When Na3Hg (Fm-3m) (P = 4.5 GPa) is calculated with DFT-PBEsol (remark: without LO-TO splitting), the top zone-centre optical mode is 183 cm-1.
When bismuth(III) telluride (Bi2Te3) (R-3m) is calculated with HSE06@PBE, the calculated energy band gap is 0.5 eV. Experiment gives Bi2Te3 (R-3m) a band gap of 0.15 eV (tellurobismuthite).
We ran HSE06@PBE on double perovskite barium yttrium niobate and found that its calculated minimum direct band gap is 4.910 eV. Measurements on Ba2YNbO6 (Fm-3m) find a band gap of 3.8 eV (powder, diffuse reflectance).
We ran WC on Ge3Sn3N8 (Pm) and found that its calculated energy band gap is 0.5 eV.
We ran hybrid DFT (HSE06) on Ga4P3As (P-4m2) (in the In4P3As lattice) and found that its calculated minimum direct band gap is 0.178 eV.
When Mo2SSe2Te (P21/m) (ε_biax = +2.4% in the (001) plane) is calculated with PBE+D3(BJ), the hole eff. mass (directional harmonic avg.) is 0.880 mₑ, the ΔE vs. the undeformed cell is 13.69 meV/atom and the half-trace of the in-plane stress tensor (compression negative) is 4.389 GPa.
We ran SCAN on CoPdNiSi6 (Imm2) (uniaxial [010] strain of -1.6%) and found that its calculated energy band gap is 0.0 eV.
We ran DFT-PBE on YVCo3C (P6/mmm) and found that its cell parameter a is 5.075 Å and its lattice parameter c is 6.650 Å.